Calculated properties

- MoN2Nb [No. 164], -3% uniaxial deformation along [0001], cell otherwise fixed: PBE electronic density of states near the Fermi level (within about 0.2 eV) 0.371 states/eV per atom
- ordered Cd0.5Zn0.5Te [No. 115], uniaxial strain ε = -0.5% along [100]: MACE-MPA-0 (machine-learned potential) (remark: without LO-TO splitting) maximum zone-center phonon frequency (no LO-TO splitting) 154 cm-1
- chalcopyrite AgAlSe2 [No. 122], external pressure of 1.5 GPa: PBE volume per atom 24.6 Å³ per atom [experiment: AgAlSe2 (I-42d) at ambient pressure: volume = 23.83 Å³/atom (diffraction)]
- D022 Ga3Ta, external pressure of 3 GPa: PBE electronic density of states near the Fermi level (within about 0.2 eV) 0.195 states/eV per atom, ρ0λ averaged over transport directions 38.31 10⁻¹⁶ Ω m², ρλ along the c-axis 33.20 10⁻¹⁶ Ω m²
- ordered InSe0.5S0.5 [No. 164]: PBE+D3(BJ) electron effective mass m* 0.10 mₑ
- Cr2O3 [No. 167]: LDA calculated smallest direct gap 1.389 eV [experiment: Cr2O3 (corundum, R-3c): smallest direct gap = 3.2 eV (film, 300 K, UV-Vis-IR absorption)]
- BeCd2Se4Zn [No. 6], biaxially strained by +1.5% in the (100) plane, cell otherwise fixed: PBE+D3 reciprocal of the direction-averaged inverse hole effective mass 0.268 mₑ
- CoNi2Pt [No. 99]: WC total magnetic moment per atom 0.88 μB/atom
- PtSe4Ta [No. 12], external pressure of 4 GPa: LDA electronic density of states near the Fermi level (within about 0.2 eV) 0.570 states/eV per atom
- alpha-NbPd3: r2SCAN electronic density of states near the Fermi level (within about 0.4 eV) 0.478 states/eV per atom
- ordered W0.75Mo0.25Si2 [No. 12], -1.5% (001) biaxial strain: MACE-MPA-0 (machine-learned potential) strain energy per atom 11.66 meV/atom, average in-plane normal stress (+ tensile, − compressive) -9.404 GPa
- BaO3Ti [No. 221], keeping the PbTiO3 lattice: PBEsol (remark: doubtful) reciprocal of the direction-averaged inverse hole effective mass 1.114 mₑ
- SrZrO3 [Pm-3m], at 5 GPa: PET-MAD-S 1.6 (machine-learned potential) lowest zone-center optical phonon frequency (negative if imaginary) -62.56 cm-1
- Se2Zr, sheet: HSE06 valence band maximum below the vacuum level 6.04 eV
- ordered Sn0.5Ge0.5Si2N4 [No. 6]: PBEsol electron effective mass m* 0.42 mₑ
- GaInO3 [No. 8], biaxially strained by -2.4% in the (010) plane, cell otherwise fixed: PBEsol strain energy per atom 13.10 meV/atom, average in-plane normal stress (+ tensile, − compressive) -7.592 GPa